crystal, space group, case, theory, remark, result, experiment
CaLa2Ir, R-3m, "(11-20) surface, 4.1 Å film", HSE12+SOC, -, computed band gap 0.00 eV, -
monoclinic Ge5Sn3, Cm, "neutral tin vacancy (site 3 of 3), periodic cell with 32 atoms", r2SCAN, -, mean density of states in a window of roughly ±0.4 eV centred on EF 0.162 states/eV per atom, -
hexagonal In2N2Sr, P6_3/mmc, -, r2SCAN, -, directional harmonic mean hole mass ⟨1/mh*⟩⁻¹ 0.203 m_e, -
tetragonal C2Cr4GeLa2Si3, I4mm, -, MACE-MPA-0 (machine-learned potential), -, "GH 86.71 GPa; Hill-averaged Young's modulus 214.4 GPa; maximum phonon frequency at Γ (simulation cell) 528.9 cm-1; enthalpy of mixing ΔH_mix from the P4/mmm end members LaCr2Si2C and LaCr2Ge2C 1.791 meV atom⁻¹; isotropic Poisson ratio (VRH) 0.236; speed of sound (longitudinal, polycrystalline) 6.362 km s⁻¹", -
orthorhombic CoGe2IrTi2, Pmc2_1, -, PBEsol, -, average volume per atom 14.2 Å3/atom, -
K3H2Cl, P-3m1, -, HSE06, -, GH 9.69 GPa; Hill-averaged Young's modulus 23.76 GPa; elastic modulus C11 26.11 GPa; elastic modulus C12 8.54 GPa; elastic modulus C13 8.59 GPa; elastic modulus C33 26.63 GPa, -
Pb3SnO6, R-3, "(11-20) surface, 8.9 Å film", r2SCAN+rVV10, doubtful: it includes the strain energy of another functional's geometry, surface energy 1.11 J/m², -
hexagonal CoSn2Zr6, P-62m, -, r2SCAN, -, unit cell dimension a 7.973 Å; unit-cell parameter c 3.501 Å, "a = 7.973, c = 3.45 Å (polycrystal, powder X-ray diffraction)"
AsS2, P21, -, PET-OMat-S (machine-learned potential), doubtful: it includes the strain energy of another functional's geometry, formation enthalpy -0.07 eV/atom, -
tetragonal Al2HfTi, P4/mmm, "zirconium substituting for hafnium, 1 out of 8", r2SCAN, -, ΔE_sub -0.17 eV, -
monoclinic MnPd10, C2/m, -, r2SCAN, doubtful, average volume per atom 14.9 Å3/atom, -
hexagonal Br3Cl3V2, P-62m, "cadmium substituting for vanadium, 1 out of 6", r2SCAN+D3(BJ), -, ΔE_sub 2.03 eV, -
AsPdRh, -, "(10-10)-oriented slab, approximately 11 Å thick, indexed in the ordered unit cell, with Cu on the outermost Pd sites", HSE06, -, work function 4.54 eV, -
rhombohedral O3TiV, R32, "neutral antisite titanium on the vanadium sublattice, 40-atom simulation cell, with respect to the elemental phases", MS0, not the ground state; doubtful: it includes the strain energy of another functional's geometry, defect formation energy -0.81 eV, -
monoclinic CsLiPbSe2, C2/m, -, r2SCAN, -, formation enthalpy -1.11 eV/atom, -
tetragonal CaLaZn, I4mm, "(100) surface plane, 9.0 Å thick layer", r2SCAN, -, work function 3.02 eV, -
rhombohedral Cr4V3, R-3, "titanium substituting for chromium (next to 8 Cr), 1 out of 16", PET-OMat-S (machine-learned potential), -, ΔE_sub 0.39 eV, -
rhombohedral AgAl4Cu2, R-3m, "mercury substituting for aluminum (next to 12 Al), 1 out of 16", LDA, doubtful: it includes the strain energy of another functional's geometry, ΔE_sub 0.44 eV, -
rhombohedral BiCa2O6Sn, R3, "neutral calcium vacancy (site 1 of 2), 30-atom simulation cell, with respect to the elemental phases", MACE-MPA-0 (machine-learned potential), -, defect formation energy 7.68 eV, -
trigonal Bi2Hf4PSb, P-3m1, -, PBEsol, -, formation enthalpy -0.58 eV/atom, -
monoclinic CaSe4Y2, P2/m, -, HSE06, -, unit cell dimension a 7.035 Å; unit-cell edge length b 4.130 Å; unit-cell parameter c 7.205 Å, -
rhombohedral CaCoLa2O6, R-3, "zirconium substituting for lanthanum, 1 out of 8", r2SCAN, -, mean density of states in a window of roughly ±0.4 eV centred on EF 0.227 states/eV per atom; spin polarization near EF -35.96 %; total spin moment per cell 2.997 μ_B; maximum local spin moment 0.863 μ_B, -
trigonal Co2Cu2In3Sb3, P3m1, "(11-20) surface plane, 4.1 Å thick layer", BEEF-vdW, -, mean density of states in a window of roughly ±0.2 eV centred on EF 0.749 states/eV per atom, -
rhombohedral Sb3SrZn3, R-3, "neutral interstitial zinc, 28-atom simulation cell, with respect to the elemental phases", HSE06, doubtful: it includes the strain energy of another functional's geometry, defect formation energy -0.77 eV, -